Calculated properties

We ran r2SCAN meta-GGA on cubic perovskite SnBaO3 and found that its ρ is 7.16 g cm⁻³, its E_hull (compound itself excluded from the hull) is -36 meV per atom and its cohesive energy is 5.23 eV atom⁻¹. In experiments on it, the density is 7.24 g/cm³ (cubic, 298 K).
We ran DFT (PBE) on the (100) surface of ThRu2 (Fd-3m) and found that its E_vac − E_F is 3.53 eV.
When 2H-TaS2 (P6_3/mmc) is calculated with r2SCAN+rVV10, the cell volume per atom is 19.5 A^3/atom. Experimentally, TaS2 (P63/mmc) has a volume of 19.18 Å³/atom (diffraction).
We ran VASP (PBEsol) on (P, Cl) co-doped ZnTe–1% ZnSe (10^19.85 cm⁻³ P, 10^16 cm⁻³ Cl) grown at 475 °C and anion share 0.45 and found that its log10 of the hole concentration in cm⁻³ is 19.85, its acceptor energy level is 0.0453 eV, its solid solubility as log10(atoms/cm³) is 19.15 and its chemical-potential supersaturation is 0.227 eV.
We ran r2SCAN meta-GGA on tetragonal TiTb2N2S2 (I4/mmm) and found that its mean specific surface energy of the Wulff polyhedron is 0.65 J/m², its relative area of the most exposed facet family in the Wulff construction is 58 %, its flatness of the Wulff construction is 2.62, its elongation of the Wulff shape is 1, its sphericity of the Wulff shape is 0.75 and its formation energy at a particle size of 5 nm is -1.981 eV atom⁻¹.
We ran our DFT code (PBEsol) on Si: the Si(001) surface with 3 Al and 1 O added, structure 8f785a and found that its energy relative to the starting structure is -0.37 eV.
When the (010) surface of LaNiGa2 (Cmcm) is calculated with r2SCAN meta-GGA, the NH3 dissociation barrier starting from the gas-phase molecule at the r2SCAN level is 0.00 eV, the r2SCAN NH3* dissociation barrier is 0.70 eV, the NH3 dissociation TS energy (r2SCAN) is -0.14 eV, the r2SCAN E_ads(NH3, molecular) is -0.84 eV and the r2SCAN energy of NH3 fragments coadsorbed on neighboring sites is -1.67 eV.
We ran HSE06 hybrid DFT on monoclinic Na2N2O5 (C2) and found that its calculated band gap is 4.69 eV.
We ran r2SCAN meta-GGA on Cs2TeO3 (P321) and found that its total magnetic moment per atom is 0.00 Bohr magnetons per atom.
We ran r2SCAN meta-GGA on Pt3Tl2P (P6/mmm) and found that its calculated band gap is 0.00 eV.
When rhombohedral Zn3H4Te3 (R-3c) is calculated with r2SCAN meta-GGA, the ρ is 4.46 g cm⁻³ and the cohesive energy is 2.29 eV atom⁻¹.
When polar o-phase HfO2 with 1 extra Al, 3 extra H and 1 missing Hf (model 941622) is calculated with our DFT code (PBEsol), the energy relative to the starting structure is -1.01 eV.